Calculated properties

At the AM05 level, tetragonal HfNV2 (P4/nmm, tetragonal) (remark: doubtful: it includes the strain energy of another functional's geometry) shows a ΔEf of -0.90 eV/atom.
At the optB88-vdW level, FeGa2S4 (P-42m) (remark: not the ground state; doubtful: it includes the strain energy of another functional's geometry) shows a ΔEf of -0.70 eV/atom.
At the WC level, hexagonal ordered RbCuSe0.5Te0.5 (P-6m2, hexagonal) shows a ΔEf of -0.58 eV/atom.
According to RPA@PBEsol, ScCo2Sn (Fm-3m) (remark: doubtful: it includes the strain energy of another functional's geometry) has a ΔEf of -0.40 eV/atom.
At the SOGGA11 level, hexagonal P3YZn3 (P6_3/mmc, hexagonal) (remark: doubtful: it includes the strain energy of another functional's geometry) shows a ΔEf of -0.73 eV/atom.
According to r²SCAN, cubic CuGa7 (Fm-3m, cubic) has a ΔEf of 0.15 eV/atom.
According to HSE06, orthorhombic ordered W0.5Mo0.5Ru (Pmmm, orthorhombic) has a ΔEf of 0.09 eV/atom.
At the r²SCAN+D3(BJ)-ATM level, karrooite (MgTi2O5) (Cmcm) shows a ΔEf of -3.31 eV/atom. In the lab, it shows a formation enthalpy of -2509 kJ/mol (298 K, NIST-JANAF thermochemical tables).